Within LDA, monoclinic Cd7HgTe8 (space group Cm, #8) (remark: doubtful: it includes the strain energy of another functional's geometry) is found to have an E_f of -0.3 eV/atom. Within GGA-PBE, tetragonal RhNiAl2 (space group P4/mmm, #123) (uniaxial [001] strain of +1.2%) is found to have an a of 2.946 angstrom, a lattice constant c of 5.941 angstrom, a density ρ of 6.942 g/cm^3, a mean nearest-neighbour (NN) spacing of 2.541 angstrom, a shortest Rh–neighbor distance in the first coordination shell of 2.594 angstrom and a longest center-to-vertex distance in the Rh coordination polyhedron of 2.594 angstrom. cubic MnCoS (space group F-43m, #216) was studied in GGA-PBEsol (remark: without LO-TO splitting), where its highest phonon wavenumber at q = 0 (without LO–TO splitting) equals 283 1/cm. PbSb2O6-type strontium metaantimonate (under biaxial strain of -1.2% in the (0001) plane) was studied in GGA-PBE, where its mean atomic volume equals 15 A^3/atom. Experiment gives unstrained SrSb2O6 (P-31m) a volume of 14.35 Å³/atom (294 K, diffraction). PdTe2 (space group P-3m1) was studied in GGA-PBE, where its mean atomic volume equals 26 A^3/atom. When PdTe2 (P-3m1) is measured, the volume is 23.90 Å³/atom (113 K, diffraction). K2PtCl6-type rubidium hafnium chloride was studied in GGA-PBEsol (remark: doubtful: it includes the strain energy of another functional's geometry), where its E_f equals -2.0 eV/atom. Within WC, trigonal GaAlNSb (space group P3m1, #156) is found to have a mean atomic volume of 18 A^3/atom. Within GGA-PBEsol, SnWO5 (space group Pmc21) is found to have a conduction-band effective mass of 1.28 m₀. hexagonal BaCuP (space group P63/mmc, #194) was studied in rev-vdW-DF2, where its D(E) averaged from about 0.2 eV below to about 0.2 eV above E_F equals 0.165 states/eV per atom. Sc4In4AlGaN10 (space group Pm) was studied in PET-MAD-S 1.6 (machine-learned potential), where its mean atomic volume equals 11 A^3/atom. tetragonal K2IBr (space group P4/mmm, #123) was studied in SevenNet-0 (machine-learned potential), where its shear modulus (VRH average) equals 5.23 GPa, its Hill-averaged Young's modulus equals 14.04 GPa, its second-order elastic constant C11 equals 32.90 GPa, its second-order elastic constant C12 equals 5.52 GPa, its second-order elastic constant C13 equals 6.02 GPa and its second-order elastic constant C33 equals 33.33 GPa. Within PBE+D3(BJ), orthorhombic SnGeSe4 (space group Cmmm, #65) is found to have a D(E) averaged from about 0.2 eV below to about 0.2 eV above E_F of 0.445 states/eV per atom. Within GGA-PBE, Hg3CdS2Te2 (space group P4/mmm) (at 1.5 GPa) is found to have a relative volume change of -2.721 %. monoclinic In2GeSiO7 (space group Cm, #8) was studied in GGA-PBEsol, where its conduction-band effective mass equals 0.29 m₀. monoclinic PdPtSi2 (space group P21/m, #11) was studied in WC, where its D(E) averaged from about 0.2 eV below to about 0.2 eV above E_F equals 0.266 states/eV per atom. orthorhombic NaYZr2O6 (space group Amm2, #38) (under 1.5 GPa) was studied in LDA, where its calculated electronic band gap equals 3.2 eV. Within WC, β′-AgZn (remark: doubtful: it includes the strain energy of another functional's geometry) is found to have a ΔE (vs. P4/mmm phase) of 0.26 meV/atom. orthorhombic YGa3N4 (space group Pmmm, #47) was studied in GGA-PBEsol, where its density ρ equals 6.798 g/cm^3, its mean nearest-neighbour (NN) spacing equals 2.141 angstrom, its a equals 3.095 angstrom, its lattice constant b equals 4.549 angstrom, its lattice constant c equals 6.144 angstrom and its average nearest-neighbor distance at the 6-coordinate Ga site equals 2.188 angstrom. monoclinic Ga2AlBN4 (space group Pm, #6) was studied in GW (G0W0 from PBE), where its calculated E_g^dir equals 3.869 eV. monoclinic Ti4PtPd3Si8 (space group Pm, #6) (sheared by +3.6% between the [010] and [001] axes) was studied in GGA-PBE, where its D(E) averaged from about 0.4 eV below to about 0.4 eV above E_F equals 0.489 states/eV per atom, its E(ε) − E(0) equals 3.585 meV/atom and its shearing stress equals 2.127 GPa. monoclinic SnSiGe2 (space group Pm, #6) (ordering with Pm symmetry, 56% of pairs unlike) was studied in PET-MAD-S 1.6 (machine-learned potential), where its mean atomic volume equals 25 A^3/atom. tetragonal carbon dioxide (space group P42/mnm, #136) was studied in GGA-PBEsol (remark: doubtful), where its average electronic part of the relative permittivity equals 8.296 and its static refractive index n(0) averaged over directions equals 2.880. When CO2 (cubic) is measured, the refractive index is 1.4 (at 589 nm, solid CO2). monoclinic Ag3SnP7 (space group P21/m, #11) (under biaxial strain of +1% in the (001) plane) was studied in PET-MAD-S 1.6 (machine-learned potential), where its mean atomic volume equals 20 A^3/atom. Experimentally, unstrained Ag3SnP7 (P21/m) has a volume of 19.82 Å³/atom (diffraction). Within PET-OMat-S (machine-learned potential), rhombohedral MgCdSSe (space group R3m, #160) (uniaxial [0001] strain of -2.4%) is found to have a mean atomic volume of 26 A^3/atom.